DFT results

DFT-PBEsol predicts that ordered Ga₁.₅Al₀.₅O₃ [#8] (at 3 GPa) has a longest distance from Ga to its first shell of neighbours of 2.054 Å and a change in volume of -1.652 %. DFT-PBEsol gives TaVP₂ [#5] (+1% biaxial strain in the (001) plane) an energy relative to the unstrained cell of 3.926 meV/atom and a mean in-plane stress, positive in tension of 4.397 GPa. PET-OMat-S (machine-learned potential) predicts that HgP₄ [#92] (remark: without LO-TO splitting) has a highest zone-center phonon of 424 cm-1. DFT (LDA) gives LiMn₄O₈ [#166] (+2% uniaxial strain along [0001]) a largest spin moment on one atom of 2.529 μB. DFT-PBEsol gives ordered K₁.₅Na₀.₅WO₃ [#147] a volume of 20.2 Å³/atom. PET-MAD-S 1.6 (machine-learned potential) gives YMg2 [P6/mmm] a bulk modulus of 34 GPa. PET-OMAD-S (machine-learned potential) gives rock-salt LiCl [Fm-3m] (+2% biaxial strain in the (110) plane) a volume of 16.7 Å³/atom. As measured, unstrained LiCl (Fm-3m) has a volume of 17.00 Å³/atom (diffraction). PET-OMat-S (machine-learned potential) gives calcium fluoride [#62] (at 2.5 GPa) a volume of 12.5 Å³/atom. As measured, CaF2 (Fm-3m) at ambient pressure has a volume of 13.59 Å³/atom (298 K, diffraction). LDA (VWN) predicts that ordered W₀.₅Mo₀.₅S₂ [#187] (+2.4% biaxial strain in the (0001) plane) has an electron effective mass of 0.61 m_e. DFT-PBE gives α-tin a density of states within about 0.2 eV of the Fermi level of 0.078 states/eV per atom, a shear modulus (Hill average) of 20.82 GPa, a Young's modulus (Hill average) of 51.93 GPa, an elastic constant C11 of 54.07 GPa, an elastic constant C12 of 24.29 GPa and an elastic constant C44 of 26.06 GPa. Experiment gives Sn (Fd-3m) a C11 of 69 GPa (semiconducting form), a C12 of 29 GPa (diamond) and a C44 of 36.2 GPa (gray tin, 300 K). Experiment gives Sn (β, I41/amd) a shear modulus of 18.4 GPa (293 K) and a Young's modulus of 54 GPa. PBE+D3(BJ) predicts that indium bismuthide [#129] has a volume of 29.5 Å³/atom. Experiment gives it a volume of 29.88 Å³/atom (diffraction). DFT-r2SCAN predicts that corundum-type gallium oxide (-1% uniaxial strain along [0001]) has a hole mass (harmonic mean over directions) of 1.419 m_e, an energy relative to the unstrained cell of 0.998 meV/atom and a uniaxial stress, positive in tension of -3.109 GPa.